DFT results

Task: estimate the DFT-r2SCAN result for Al2Fe3Ge in R-3m (remark: not the ground state; doubtful: it includes the strain energy of another functional's geometry).
Answer: ΔEf -0.10 eV/atom

Task: estimate the DFT-r2SCAN result for dolomite CaMgC2O6 in R-3 (+1.6% uniaxial strain along [11-20]).
Answer: lattice parameter c 15.85 Å, mass density 2.862 g/cm3, average nearest-neighbour interatomic distance 1.474 Å, shortest center-to-vertex distance in the Ca coordination polyhedron 2.384 Å, first-shell Ca bond distance (max.) 2.390 Å and avg. transverse strain εT -0.534 %
In experiments on unstrained CaMgC2O6 (dolomite, R-3), a = 4.8, c = 16 Å and the density is 2.9 g/cm³.

Q: What does TASK give for AlPSSe3 in P1 (remark: doubtful)?
A: The hole effective mass mh* harmonically averaged over directions is 1.011 m_0.

Task: estimate the evGW@r2SCAN result for La4Ti3O12 in R-3 (+1.6% (0001) biaxial strain).
Answer: calculated energy gap 5.46 eV
When unstrained La4Ti3O12 (R-3) is measured, the band gap is 3.95 eV (powder, diffuse reflectance onset).

Task: estimate the EAM (force field) result for MoPt5Cu4 in P4/mmm (+2% (001) biaxial strain).
Answer: atomic volume 13.5 Å³ per atom

Q: What does B1WC give for ZrAs2O6F2 in P-3m1?
A: The calculated smallest direct gap is 5.620 eV.

Task: estimate the DFT-r2SCAN result for FePtP6 in C2/m.
Answer: calculated energy gap 0.00 eV

Q: What does DFT-HSE06 give for Sr3CaO4 in Pm-3m?
A: The me* is 0.52 m_0.

Task: estimate the r2SCAN0 result for GeH2ClI in Pna21 (at 4 GPa).
Answer: calculated smallest direct gap 5.233 eV

Q: What does DFT-PBEsol give for CoNi2Al8 in P-1 (in the CoNi2Sn8 lattice)?
A: The Debye temperature from elastic constants is 258.8 K.

Q: What does PET-OMAD-S (machine-learned potential) give for CaAu2Se2 in P-3m1?
A: The shear modulus (VRH average) is 15.84 GPa, the aggregate Young's modulus Y (VRH) is 42.96 GPa, the elastic stiffness coefficient c11 is 138.0 GPa, the elastic stiffness coefficient c12 is 90.48 GPa, the elastic stiffness coefficient c13 is 19.77 GPa and the elastic stiffness coefficient c33 is 38.73 GPa.

Q: What does DFT (LDA) give for Cs2U2O7 in C2/m (+2.25% biaxial strain in the (001) plane)?
A: The calculated energy gap is 1.57 eV.

Q: What does LAK give for Bi6O8Te in R-3 (remark: doubtful: it includes the strain energy of another functional's geometry)?
A: The ΔEf is -1.21 eV/atom.

Task: estimate the PET-OMat-S (machine-learned potential) result for YSc2Sn4 in Immm.
Answer: atomic volume 26.0 Å³ per atom

Q: What does optPBE-vdW give for Ta3Pb3C4Ge2 in Pmm2?
A: The electronic DOS in a window of about ±0.4 eV centered on the Fermi energy is 0.537 states/eV per atom.

Q: What does HISS give for Sr2WTiO6 in C2/m (-2.4% uniaxial strain along [100])?
A: The atomic volume is 11.9 Å³ per atom.

Task: estimate the SevenNet-l3i5 (machine-learned potential) result for Ti3MoIn2 in Cmmm (remark: doubtful: it relaxed to a cell whose proportions differ from the given one's by over 8%).
Answer: atomic volume 18.2 Å³ per atom

Task: estimate the DFT-PBEsol result for CrCo3 in I4/mmm (+1% biaxial strain in the (001) plane) (remark: doubtful).
Answer: atomic volume 10.3 Å³ per atom

Q: What does AM05 give for Ni3Fe in Pmmn?
A: The net magnetization is 1.12 Bohr magnetons per atom.
In experiments on Ni3Fe (Cu3Au type, Pm-3m), the saturation moment per atom is 1.2 μB (0 K, ordered state).

Q: What does DFT-r2SCAN give for Cs2NaGaBr6 in Fm-3m (on the lattice of Cs2NaInBr6)?
A: The Poisson's ratio (Hill) is 0.235, the longitudinal wave velocity of the polycrystalline aggregate is 2.532 km s⁻¹, the speed of sound (shear waves, polycrystal) is 1.490 km s⁻¹ and the Debye temperature from elastic constants is 150.5 K.

Task: estimate the DFT (LDA) result for a sheet of HfSn2Te6.
Answer: calculated energy gap 0.00 eV

Q: What does PET-OMAD-S+D3(BJ) (machine-learned potential) give for C30H36Br2N2O4 in P-1 (under 1.5 GPa pressure)?
A: The minimum optical phonon frequency ω_min at the Γ point (imaginary modes negative) is 36.03 cm-1.

Q: What does DFT-r2SCAN give for ZrGe2Si3N8 in Pm?
A: The calculated energy gap is 2.90 eV.

Q: What does LC-ωPBE give for CrSO4 in C2/c?
A: The highest spin magnetic moment among all atomic sites is 3.687 Bohr magnetons and the median energy of optical transitions is 20.39 eV.

Task: estimate the WC result for NaSbS2 in C2/m.
Answer: ΔEf -0.69 eV/atom

Q: What does SevenNet-l3i5 (machine-learned potential) give for YRu2NiGa4 in R-3m (in the YCo2NiGa4 lattice)?
A: The bulk modulus is 148 GPa.

Q: What does DFT-PBEsol give for NaUO4 in R-3m?
A: The minimum optical phonon frequency ω_min at the Γ point (imaginary modes negative) is 120.4 cm-1.

Q: What does mBEEF give for CaRuO4 in I41/amd (-3% (001) biaxial strain)?
A: The net magnetization is 0.00 Bohr magnetons per atom.

Q: What does DFT-r2SCAN give for Ta4CoAl3 in Cm?
A: The net magnetization is 0.28 Bohr magnetons per atom.

Task: estimate the PET-MAD-S 1.6 (machine-learned potential) result for La2Rh3Ag in R-3m.
Answer: atomic volume 19.5 Å³ per atom

Q: What does DFT-r2SCAN give for Rh8Cu in I4/mmm?
A: The calculated energy gap is 0.00 eV.

Q: What does BEEF-vdW give for Pd2Ni2GeTa in P4mm?
A: The electronic DOS in a window of about ±0.2 eV centered on the Fermi energy is 0.460 states/eV per atom.